Calculated properties

PBEsol+SOC gives PdCo2PtIn2 (space group P3m1) a maximum absolute local orbital moment of 0.094 μB.

r2SCAN gives LaLi3Al2 (space group P6/mmm, no. 191) an atomic volume of 21.3 Å³/atom.

r²SCAN+D3(BJ) gives CuSn2O3 (space group P4mm, no. 99) (under uniaxial strain of -1.5% in the [110] direction) an atomic volume of 15.8 Å³/atom.

HSE06 gives HfTi2VN4 (space group Cm, no. 8) a magnetization M of 0.00 μ_B/atom.

PBEsol+SOC predicts that PtPd3Ni4 (space group I4/mmm) has an average DOS within approximately ±0.2 eV of the Fermi level of 1.584 states/eV per atom, a highest spin moment of any atom of 0.723 μB and a maximum absolute local orbital moment of 0.102 μB.

r2SCAN predicts that La2TaNbN4O2 (space group Pm) has a calculated minimum direct energy gap of 1.808 eV.

AM05 predicts that PtTe (space group P63/mmc, no. 194) has an atomic volume of 21.3 Å³/atom. In experiments on PtTe (P63/mmc), the volume is 19.93 Å³/atom (diffraction).

LDA gives Sr2HfSnO6 (space group P4/mmm, no. 123) (remark: doubtful: it includes the strain energy of another functional's geometry) an E_f of -3.20 eV atom⁻¹.

r2SCAN predicts that TlNiAlF6 (space group P312, no. 149) (under biaxial strain of +1.2% in the (0001) plane) has an effective mass of electrons of 5.36 m₀.

r2SCAN gives ZrVO4 (space group P2/c, no. 13) (FM state) an a of 4.867 Å, a cell length b of 5.156 Å, a unit cell dimension c of 5.024 Å, a density of 5.474 g/cm3, a mean nearest-neighbor separation of 1.897 Å and a β angle of the conventional unit cell of 97.16 °.

N12 predicts that NpCl3 (space group P63/m) has a highest spin moment of any atom of 3.943 μB.

PET-OMat-S (machine-learned potential) predicts that La2TaPt4Si3 (space group P-4m2, no. 115) has an atomic volume of 19.2 Å³/atom.

vdW-DF-C09 gives wolframite-type ScTaO4 (space group P2/c) (+2.4% uniaxial strain along [010]) (remark: doubtful) a reciprocal of the direction-averaged inverse hole effective mass of 2.048 m₀.

PBEsol gives Hf2Ni3Si4 (space group P-3m1, no. 164) an average DOS within approximately ±0.2 eV of the Fermi level of 0.362 states/eV per atom.

SevenNet-l3i5 (machine-learned potential) gives ZrMoNi2Ge4 (space group P4mm, no. 99) (remark: doubtful: it relaxed to a cell whose proportions differ from the given one's by over 8%) an isotropic shear modulus μ (Hill approximation) of 53.56 GPa, a Hill Young's modulus EH of 142.3 GPa, a C11 of 198.4 GPa, a C12 of 103.0 GPa, a C13 of 109.1 GPa and a C33 of 207.8 GPa.

mBEEF predicts that PdNi3Ge2 (space group P4mm, no. 99) has an average DOS within approximately ±0.2 eV of the Fermi level of 0.192 states/eV per atom.

PBEsol predicts that Tl2MnF5 (space group P4/mmm, no. 123) has an atomic volume of 18.3 Å³/atom.

r2SCAN gives yttrium tantalate (YTaO4) (space group P-4m2, no. 115) (under 2.5 GPa) a lowest optical-branch frequency at the BZ center (negative for an imaginary mode) of -172.7 cm^-1.

PBE0 predicts that B4AlP3As2 (space group Imm2) has a calculated energy gap of 2.01 eV.

r2SCAN predicts that SrMoPO2 (space group P4/mmm, no. 123) (under 12 GPa) has a ΔV/V0 of -6.814 %.

DD-r²SCANH predicts that Li2RaGeSe4 (space group I-42m) has a calculated minimum direct energy gap of 2.943 eV.

LDA predicts that epsilon-iron carbide (under biaxial strain of -0.75% in the (0001) plane) has a magnetization M of 1.24 μ_B/atom. When unstrained Fe3C (cementite, Pnma) is measured, the saturation moment per atom is 1.2 μB (291 K, average per Fe atom at 18 C).

HSE06+D3 gives In2Ga4Te5Se (space group Cm, no. 8) (under biaxial strain of -3% in the (010) plane) a calculated minimum direct energy gap of 1.418 eV, a strain energy of 8.935 meV atom⁻¹ and a mean in-plane stress σ∥ (positive = tensile) of -0.574 GPa.

PET-MAD-S 1.6+D3(BJ) (machine-learned potential) gives Sn3PtS8 (space group P-3m1, no. 164) an isotropic shear modulus μ (Hill approximation) of 25.99 GPa, a Hill Young's modulus EH of 65.20 GPa, a C11 of 146.1 GPa, a C12 of 46.87 GPa, a C13 of 16.53 GPa and a C33 of 38.66 GPa.

PBEsol gives AgInS2 (space group Amm2) an atomic volume of 24.1 Å³/atom. Experimentally, AgInS2 (R-3m) has a volume of 19.76 Å³/atom (diffraction).

PBEsol gives CeIrAl4Ga2 (space group P4/mmm, no. 123) an isotropic shear modulus μ (Hill approximation) of 60.72 GPa, a Hill Young's modulus EH of 152.8 GPa, a C11 of 185.6 GPa, a C12 of 62.43 GPa, a C13 of 70.15 GPa and a C33 of 171.2 GPa.

r2SCAN gives B1 yttrium monoselenide (uniaxial [001] strain of +1.6%, laterally clamped) a calculated energy gap of 0.00 eV. When unstrained YSe (Fm-3m) is measured, the band gap is 0 eV (a metal, no gap).

PBEsol predicts that TaAsS (space group P4/nmm, no. 129) has an average DOS within approximately ±0.2 eV of the Fermi level of 0.714 states/eV per atom.

PBEsol gives In2GaAlO4 (space group I-4, no. 82) an E_f of -1.71 eV atom⁻¹.

HISS gives NbRu4Al3 (space group Cmmm) an atomic volume of 13.6 Å³/atom.

PBEsol predicts that t-hafnium oxide (under uniaxial strain of +0.8% in the [110] direction) (remark: doubtful) has a reciprocal of the direction-averaged inverse hole effective mass of 1.664 m₀.

r2SCAN predicts that Sr2W3O8 (space group C2/m) (-3.6% biaxial strain in the (010) plane) has a longest W–X distance (X = first-shell neighbor) of 2.135 Å and a relative change in the (010) interplanar spacing of 3.085 %.